When NbWPt₆ intermetallic (P4/mmm, #123) is calculated with r²SCAN, the average volume per atom is 16 Å³ per atom. When geikielite (MgTiO₃) (R3̄, #148) is calculated with HSE06, the average volume per atom is 10 Å³ per atom. As measured, MgTiO3 (R-3) has a volume of 10.25 Å³/atom (diffraction). When NbW₃S₄Se₄ (Imm2, #44) is calculated with rVV10, the average volume per atom is 20 Å³ per atom. When rock-salt InN (-0.8% (001) biaxial strain) is calculated with WC, the average volume per atom is 13 Å³ per atom. When unstrained InN (P63mc) is measured, the volume is 15.39 Å³/atom (diffraction). When SrCu2GeSe4 (P3221) is calculated with PBEsol, the average volume per atom is 24 Å³ per atom. When Ag₂In₃Sn intermetallic (C2/m, #12) is calculated with r²SCAN, the average volume per atom is 23 Å³ per atom. We ran PBEsol on NaPdAu₃C₆N₆ (P312, #149) (at 16 GPa) and found that its average volume per atom is 12 Å³ per atom. We ran mBEEF on Bi8Te3 (R-3m) (-0.5% biaxial strain in the (0001) plane) and found that its average volume per atom is 34 Å³ per atom. When TiCo₃Ni₂ intermetallic (Amm2, #38) is calculated with PBEsol, the average volume per atom is 11 Å³ per atom. When ordered Hf₀.₁₂₅Ti₀.₈₇₅O₂ (P1, #1) (ε_[001] = +1%, uniaxial) is calculated with PBEsol, the average volume per atom is 11 Å³ per atom. When ZnAl₂SiN₄ (I4̄2m, #121) is calculated with PET-MAD-S 1.6 (machine-learned potential), the average volume per atom is 10 Å³ per atom. When PtNiCu₂Al₆ intermetallic (P3m1, #156) is calculated with r²SCAN, the average volume per atom is 15 Å³ per atom. When WMoAs2Br2 (P3m1) (+1% biaxial strain in the (0001) plane) is calculated with PET-MAD-S 1.6+D3(BJ) (machine-learned potential), the average volume per atom is 21 Å³ per atom. We ran PBEsol on lead tin magnesium sulfide (Pb₂Sn₂MgS₅) (R3m, #160) (at 6 GPa) and found that its average volume per atom is 21 Å³ per atom. When Ga₂Al₂PAs₃ (P3m1, #156) (ε_[0001] = -1%, uniaxial) is calculated with PET-OMAD-S (machine-learned potential), the average volume per atom is 22 Å³ per atom. When Hf₂CAs (P6₃/mmc, #194) is calculated with optPBE-vdW, the average volume per atom is 16 Å³ per atom. When C₂H₃P (Cmc2₁, #36) (at 1.5 GPa) is calculated with vdW-DF3-opt2, the average volume per atom is 11 Å³ per atom. We ran PBEsol on strontium copper zirconium selenide (Sr₂Cu₂ZrSe₅) (C2/m, #12) (ε_[010] = +1.5%, uniaxial) and found that its average volume per atom is 23 Å³ per atom. When HfNi₄Cd intermetallic (F4̄3m, #216) is calculated with HSE06, the average volume per atom is 13 Å³ per atom. We ran PBEsol on calcium scandium oxide (Ca₂Sc₃O₆) (C2/m, #12) and found that its average volume per atom is 13 Å³ per atom. When Ti6Al2PN (C2/m) is calculated with r²SCAN, the average volume per atom is 15 Å³ per atom. We ran HSE06 on CuAgAl2S3Te (P1) (P1 order with 67% unlike pairs) and found that its average volume per atom is 22 Å³ per atom. We ran PET-OMat-S (machine-learned potential) on Au₃AsSSe₃ (Cm, #8) and found that its average volume per atom is 26 Å³ per atom. We ran r²SCAN on TiTa₂Mo₅ intermetallic (I4/mmm, #139) (ε_[110] = -0.8%, uniaxial) and found that its average volume per atom is 16 Å³ per atom. We ran HSE06+D3 on XeF₂ (I4/mmm, #139) (ε_[001] = +1.5%, uniaxial) and found that its average volume per atom is 23 Å³ per atom. When BaMgAl₃ intermetallic (I4̄m2, #119) is calculated with PBEsol, the average volume per atom is 24 Å³ per atom. We ran PET-OMat-S (machine-learned potential) on Nb₈Mo intermetallic (I4/mmm, #139) and found that its average volume per atom is 18 Å³ per atom. When LiLuNiPb intermetallic (F4̄3m, #216) (+0.5% (001) biaxial strain) is calculated with MACE-MPA-0+D3(BJ) (machine-learned potential), the average volume per atom is 17 Å³ per atom. When HgZn₃STe₃ (R3m, #160) (-0.75% (0001) biaxial strain) is calculated with r²SCAN, the average volume per atom is 28 Å³ per atom. When silver thallium gallium sulfide (Ag₃TlGa₂S₆) (I4̄, #82) is calculated with PET-OMAD-S (machine-learned potential), the average volume per atom is 22 Å³ per atom. We ran r²SCAN on indium vanadium copper oxide (InV₄Cu₃O₁₂) (Im3̄, #204) and found that its average volume per atom is 10 Å³ per atom. When Y3Se2S2 (C2/m) is calculated with r²SCAN, the average volume per atom is 27 Å³ per atom.